CrB-type BTa, [100], [010] shear strain component = +1.5%; PBEsol (remark: without LO-TO splitting); highest optical phonon frequency at Γ 613 cm^-1
Co2LiSi in Fm-3m; r2SCAN (remark: without LO-TO splitting); highest optical phonon frequency at Γ 554 cm^-1
Ag2ScSn in P4/mmm; PET-OMat-S (machine-learned potential) (remark: without LO-TO splitting); highest optical phonon frequency at Γ 210 cm^-1
IrRbSe2 in P-3m1; PBEsol (remark: without LO-TO splitting); highest optical phonon frequency at Γ 219 cm^-1
NbRbSe4Tl2 in I-42m, under an applied pressure of 1 GPa; PBEsol (remark: without LO-TO splitting); highest optical phonon frequency at Γ 315 cm^-1
Al2Sc3Zn in P4/mmm, +3% (110) biaxial strain; MACE-MPA-0 (machine-learned potential) (remark: without LO-TO splitting); highest optical phonon frequency at Γ 266 cm^-1
CaH6LaNa in P3; r2SCAN (remark: without LO-TO splitting); highest optical phonon frequency at Γ 1150 cm^-1
Ba2Ir in P63mc; HSE06 (remark: without LO-TO splitting); highest optical phonon frequency at Γ 107 cm^-1
PtCu in P4/nmm; PBEsol (remark: without LO-TO splitting); highest optical phonon frequency at Γ 246 cm^-1
Ag2CdO4 in I41/a; PBEsol (remark: without LO-TO splitting); highest optical phonon frequency at Γ 611 cm^-1
pyrite-type N2Pt; PBEsol (remark: without LO-TO splitting); highest optical phonon frequency at Γ 914 cm^-1; vs experiment: highest zone-centre phonon 892 cm⁻¹ (Raman)
IrMo2Rh in P4/mmm, +2.4% (001) biaxial strain; MACE-MPA-0 (machine-learned potential) (remark: without LO-TO splitting); highest optical phonon frequency at Γ 129 cm^-1
BaLa2Ru in R3m; MACE-MPA-0 (machine-learned potential) (remark: without LO-TO splitting); highest optical phonon frequency at Γ 124 cm^-1
STa in I41md; r2SCAN (remark: without LO-TO splitting); highest optical phonon frequency at Γ 392 cm^-1
H4K2Mg in I4/mmm; HSE06 (remark: without LO-TO splitting); highest optical phonon frequency at Γ 1174 cm^-1
Ge4SSe4Sn in R3m; PET-MAD-S 1.6 (machine-learned potential) (remark: without LO-TO splitting); highest optical phonon frequency at Γ 261 cm^-1
CaO3Sn in C2/m; PBEsol (remark: without LO-TO splitting); highest optical phonon frequency at Γ 683 cm^-1
Co2RuV in P4/mmm; SOGGA (remark: without LO-TO splitting); highest optical phonon frequency at Γ 253 cm^-1
Y8Si5C in I-4, +2.4% biaxial strain in the (001) plane; r2SCAN (remark: without LO-TO splitting); highest optical phonon frequency at Γ 340 cm^-1
Mg3Zn3S2Te3Se in Cm, +2% uniaxial strain along [010]; PBEsol (remark: without LO-TO splitting); highest optical phonon frequency at Γ 322 cm^-1
CdSe2Te2Zn3 in P3m1; r2SCAN (remark: without LO-TO splitting); highest optical phonon frequency at Γ 223 cm^-1
Cd3Mg2Te6Zn in P-4m2; r2SCAN (remark: without LO-TO splitting); highest optical phonon frequency at Γ 286 cm^-1
EuGe3Pd in I4mm, with the lattice vectors of EuNiGe3; SevenNet-l3i5 (machine-learned potential) (remark: without LO-TO splitting); highest optical phonon frequency at Γ 256 cm^-1
3R-MoS2 in R3m, +3.6% shear strain between [1-100] and [0001]; PET-OMat-S+D3(BJ) (machine-learned potential) (remark: without LO-TO splitting); highest optical phonon frequency at Γ 452 cm^-1; vs experiment: unstrained MoS2 (P63/mmc): highest zone-centre phonon 470 cm⁻¹ (300 K, infrared reflectivity)
KLi2RbSe2 in P4mm, under biaxial strain of +3% in the (110) plane, other dimensions fixed; LDA (remark: without LO-TO splitting); highest optical phonon frequency at Γ 360 cm^-1
Sb4O2S2TeSe in Cm, +2% uniaxial strain along [010], other dimensions held; rVV10 (remark: without LO-TO splitting); highest optical phonon frequency at Γ 533 cm^-1
AlNaS2 in R3m; PBEsol (remark: without LO-TO splitting); highest optical phonon frequency at Γ 444 cm^-1
AlGa2InSb4 in I-42m; PBEsol (remark: without LO-TO splitting); highest optical phonon frequency at Γ 319 cm^-1
GeNb3Ta2 in R-3m; PBEsol (remark: without LO-TO splitting); highest optical phonon frequency at Γ 366 cm^-1
Ta8MnMo in P-1; PBEsol (remark: without LO-TO splitting); highest optical phonon frequency at Γ 232 cm^-1
AsCd3ClI2 in Pm; HSE06 (remark: without LO-TO splitting); highest optical phonon frequency at Γ 237 cm^-1
Hf2S2Se4Sn in P3m1, [11-20] axis strained uniaxially by -1%; rVV10 (remark: without LO-TO splitting); highest optical phonon frequency at Γ 309 cm^-1